Calculated properties

At the TASK level, a Be dopant on a Mg site in Mg<sub>2</sub>CdS<sub>2</sub>Se [Cmc2<sub>1</sub>] (substituted fraction x = 1/12) shows a calculated max. energy gap near E<sub>F</sub> of 4.172 eV and a calculated energy gap between occupied and unoccupied states of 4.172 eV. According to HSE06, Ga3AlP2As2 [Pm] has a calculated max. energy gap near E<sub>F</sub> of 2.048 eV and a calculated energy gap between occupied and unoccupied states of 2.048 eV. According to HSE06, an Al dopant on a Cd site (site 3 of 3) in PbCdS<sub>2</sub> [P1] (substituted fraction x = 1/6) has a calculated max. energy gap near E<sub>F</sub> of 1.491 eV and a calculated energy gap between occupied and unoccupied states of 0.000 eV. According to TM, a neutral Te vacancy (site 5 of 6) in MgCd6SeTe6 [R3m] (42-atom cell) has a calculated max. energy gap near E<sub>F</sub> of 0.969 eV and a calculated energy gap between occupied and unoccupied states of 0.969 eV. At the AM05 level, BaSiO3 [P212121] shows a calculated max. energy gap near E<sub>F</sub> of 4.807 eV and a calculated energy gap between occupied and unoccupied states of 4.807 eV. At the evGW0@r2SCAN level, a Pb dopant on a Ni site in barium nickel trioxide [P6<sub>3</sub>mc] (substituted fraction x = 1/6) shows a calculated max. energy gap near E<sub>F</sub> of 3.524 eV and a calculated energy gap between occupied and unoccupied states of 3.524 eV. At the r2SCAN level, an I dopant on a Se site (6-fold site) in Sb<sub>2</sub>Se<sub>2</sub>Te [R3m] (substituted fraction x = 1/14) shows a calculated max. energy gap near E<sub>F</sub> of 0.539 eV and a calculated energy gap between occupied and unoccupied states of 0.000 eV. According to HSE12s, a neutral Sr interstitial in SrCa<sub>2</sub>PbTe<sub>4</sub> [P2/m] (cell size N<sub>atoms</sub> = 32) has a calculated max. energy gap near E<sub>F</sub> of 1.093 eV and a calculated energy gap between occupied and unoccupied states of 1.093 eV. At the r2SCAN0 level, ordered InTe<sub>0.5</sub>Se<sub>0.5</sub> [Cm] shows a calculated max. energy gap near E<sub>F</sub> of 1.711 eV and a calculated energy gap between occupied and unoccupied states of 1.711 eV. At the HSE06 level, V substituting for Ge in MgGeAs2 [I-42d] (1 in 8) shows a calculated max. energy gap near E<sub>F</sub> of 1.005 eV, a calculated energy gap between occupied and unoccupied states of 1.005 eV, a total spin moment per cell of 1 μB and a largest local spin magnetic moment μ<sub>spin</sub> of 1.351 μB. At the DD-RSH-CAM level, RuCd<sub>2</sub>C<sub>6</sub>N<sub>6</sub> [P-31m] shows a calculated max. energy gap near E<sub>F</sub> of 5.726 eV and a calculated energy gap between occupied and unoccupied states of 5.726 eV. At the HSE06 level, neutral Sc_{Sr} in rhombohedral Sr₂ScRuO₆ [R-3, rhombohedral] (30-atom host supercell) (remark: not the ground state; doubtful) shows a calculated max. energy gap near E<sub>F</sub> of 1.488 eV. At the r2SCAN level, an Al dopant on a Ga site (site 2 of 2) in langasite-type La<sub>3</sub>Ga<sub>5</sub>SnO<sub>14</sub> (substituted fraction x = 1/10) shows a calculated max. energy gap near E<sub>F</sub> of 4.170 eV and a calculated energy gap between occupied and unoccupied states of 4.170 eV. In the lab, undoped La3Ga5SnO14 (langasite family, P321) shows a band gap of 4.6 eV. According to PBEsol, a Na dopant on a Mg site in chalcopyrite magnesium silicon arsenide (substituted fraction x = 1/10) has a calculated max. energy gap near E<sub>F</sub> of 0.964 eV and a calculated energy gap between occupied and unoccupied states of 0.000 eV. When undoped MgSiAs2 (I-42d) is measured, the optical gap is 1.83 eV (at an unstated temperature). According to r2SCAN, trigonal Sr₃Ca₅LuAs₆ [P31m, trigonal] (intermediate defect pair) has a calculated max. energy gap near E<sub>F</sub> of 1.911 eV and a calculated energy gap between occupied and unoccupied states of 0.000 eV. At the HSE06 level, a Te dopant on a Mg site in magnesium orthogermanate [Fd-3m] (substituted fraction x = 1/16) shows a calculated max. energy gap near E<sub>F</sub> of 2.425 eV and a calculated energy gap between occupied and unoccupied states of 1.861 eV. Experiment gives Mg2GeO4 (spinel, Fd-3m) an optical gap of 5.1 eV (film, spectroscopic ellipsometry). At the PBEsol level, CaH12O6Cl2 [P321] shows a calculated max. energy gap near E<sub>F</sub> of 5.052 eV and a calculated energy gap between occupied and unoccupied states of 5.052 eV. According to LDA, an Y dopant on a Cd site in chalcopyrite cadmium silicon diarsenide (substituted fraction x = 1/8) has a calculated max. energy gap near E<sub>F</sub> of 0.507 eV and a calculated energy gap between occupied and unoccupied states of 0.000 eV. In experiments on CdSiAs2 (chalcopyrite, I-42d), the band gap is 1.52 eV (300 K, direct, undoped). At the PBEsol level, AlPSSe<sub>3</sub> [P1] shows a calculated max. energy gap near E<sub>F</sub> of 1.234 eV and a calculated energy gap between occupied and unoccupied states of 1.234 eV. According to SOGGA, a Cd dopant on an Ag site in BaAgTeF [P4/nmm] (dopant: Cd, 12.5%) has a calculated max. energy gap near E<sub>F</sub> of 1.299 eV and a calculated energy gap between occupied and unoccupied states of 0.000 eV. According to r2SCAN, a C dopant on a P site (site 1 of 5) in In<sub>5</sub>AlP<sub>5</sub>As [Cm] (substituted fraction x = 1/15) has a calculated max. energy gap near E<sub>F</sub> of 1.079 eV and a calculated energy gap between occupied and unoccupied states of 0.000 eV. At the HSE06 level, a Ti dopant on an Al site in zinc aluminum selenide [I4<sub>1</sub>/amd] (substituted fraction x = 1/8) shows a calculated max. energy gap near E<sub>F</sub> of 2.023 eV, a calculated energy gap between occupied and unoccupied states of 2.023 eV, a total spin moment per cell of 1 μB and a largest local spin magnetic moment μ<sub>spin</sub> of 0.860 μB. Measurements on undoped ZnAl2Se4 (I-4) find a band gap of 3.52 eV (13 K, optical energy gap). According to HSE06, a Sb dopant on a Sn site (site 2 of 3) in Pb<sub>3</sub>Sn<sub>3</sub>SSe<sub>5</sub> [P3m1] (substituted fraction x = 1/12) has a calculated max. energy gap near E<sub>F</sub> of 0.478 eV and a calculated energy gap between occupied and unoccupied states of 0.000 eV. At the optB88-vdW level, Ca2Al2Se5 [P-3m1] shows a calculated max. energy gap near E<sub>F</sub> of 0.871 eV and a calculated energy gap between occupied and unoccupied states of 0.871 eV.